DFT-PBEsol run on chalcopyrite In0.5Ga0.5As(110) slab, 10.4 Å thick film finished: calculated Eg^dir = 0.783 eV; vs experiment: bulk In0.5Ga0.5As (alloy, F-43m): band gap = 0.81 eV
DFT-HSE06 run on Li2TeF6(10-11) slab [P-31m, No. 162], 9.6 Å thick film finished: calculated Eg^dir = 5.418 eV
DFT (LDA) run on SbSeCl [R-3m, No. 166], isolated sheet, layer count 2 finished: calculated Eg^dir = 1.454 eV
HISS run on Zn2SeTe [Cm], (010) surface, 4.1 Å film finished: calculated Eg^dir = 3.648 eV; vs experiment: bulk ZnSe0.5Te0.5 (alloy, F-43m): band gap = 2.12 eV
HSE12 run on RhPoBr [C2/m, No. 12], isolated sheet, 1-layer slab finished: calculated Eg^dir = 2.581 eV
DFT-r2SCAN run on ordered In0.6Al0.4Sb(11-20) slab [R3m, No. 160], 9.0 Å thick film finished: calculated Eg^dir = 1.399 eV
GW (G0W0 from PBEsol) run on Mg2CdS2Se(100) slab [Cmc21, No. 36], 6.2 Å thick film finished: calculated Eg^dir = 4.583 eV
DFT-HSE06 run on BaIn2Te4(101) slab [P4/nbm, No. 125], 5.4 Å thick film finished: calculated Eg^dir = 2.416 eV
HISS run on CsLaTe2 [R3m] finished: calculated Eg^dir = 3.097 eV, hole effective mass mh* harmonically averaged over directions = 0.558 m0
HISS run on KGaPo2 [I4/mcm, No. 140] finished: calculated Eg^dir = 1.427 eV, hole effective mass mh* harmonically averaged over directions = 0.489 m0
HISS run on CaGeO3 perovskite [Pnma, No. 62] finished: calculated Eg^dir = 4.950 eV
DFT-r2SCAN run on LuMoO4Cl(001) slab [P-1, No. 2], 13.0 Å thick film finished: calculated Eg^dir = 2.781 eV
DFT-r2SCAN run on SrAsH(110) slab [P21/m, No. 11], 15.8 Å thick film finished: calculated Eg^dir = 1.082 eV
DFT-r2SCAN run on LiVSe2(11-20) slab [R3m, No. 160], 6.7 Å thick film finished: calculated Eg^dir = 0.501 eV
DFT-HSE06 run on SrHOBr [P63mc, No. 186] finished: calculated Eg^dir = 5.708 eV
DFT (LDA) run on Al3BNP3 [Cm, No. 8] (remark: doubtful: the gap is so narrow that the bands may be crossed or inverted) finished: calculated Eg^dir = 0.131 eV
DFT-r2SCAN run on Sr2ZrO4(010) slab [Pbam, No. 55], 10.2 Å thick film finished: calculated Eg^dir = 3.556 eV
DFT-r2SCAN run on Ge5S2Se2Te(11-20) slab [R3m, No. 160], 7.8 Å thick film finished: calculated Eg^dir = 1.174 eV
DFT-HSE06 run on CdZn2S2Se(11-20) slab [R3m, No. 160], 9.8 Å thick film finished: calculated Eg^dir = 2.723 eV
HSE06+D3(BJ) run on Hf2Sn3Se10 [C2/m], sheet, 2 layers (remark: doubtful) finished: calculated Eg^dir = 0.909 eV
HISS run on Ag2HgSnS3Te(010) slab [Cm, No. 8], 4.1 Å thick film finished: calculated Eg^dir = 2.317 eV
DFT-HSE06 run on RbGaPH [P3m1, No. 156] finished: calculated Eg^dir = 2.499 eV
HSE06+D3 run on ZrS3 [P21/m], sheet, 1 layer finished: calculated Eg^dir = 2.042 eV; vs experiment: bulk ZrS3 (ZrSe3 type, P21/m): smallest direct gap = 2.57 eV (single crystal, E perpendicular to b, optical absorption)
HISS run on CsRbTlBi(010) slab [Imm2, No. 44], 12.5 Å thick film finished: calculated Eg^dir = 0.470 eV
HISS run on KTcO3(001) slab [P21/m, No. 11], 19.6 Å thick film finished: calculated Eg^dir = 3.464 eV
r2SCAN+rVV10 run on TlBr [Cmcm, No. 63], isolated sheet, layer count 4 finished: calculated Eg^dir = 2.605 eV; vs experiment: bulk TlBr (Pm-3m): smallest direct gap = 3.05 eV (optical)
HSE12s run on SnGeSSe3 [P21/m, No. 11], isolated sheet, layer count 2 (remark: doubtful: differences from other cells or methods may come from unequal k-meshes, smearings or other settings) finished: calculated Eg^dir = 1.044 eV
DFT-HSE06 run on MgSiPAs [Cc, No. 9] finished: calculated Eg^dir = 1.862 eV, hole effective mass mh* harmonically averaged over directions = 0.308 m0
sX-LDA run on InGa2AlO6(100) slab [C2/c, No. 15], 9.3 Å thick film finished: calculated Eg^dir = 4.006 eV
DFT-r2SCAN run on KZn4P3 [R-3m, No. 166] finished: calculated Eg^dir = 0.979 eV
MGGAC run on RhPSe(001) slab [P213, No. 198], 11.6 Å thick film finished: calculated Eg^dir = 0.525 eV
HISS run on Sr2Ag2ZrS5 [C2/m], (010) surface, 7.7 Å film finished: calculated Eg^dir = 3.356 eV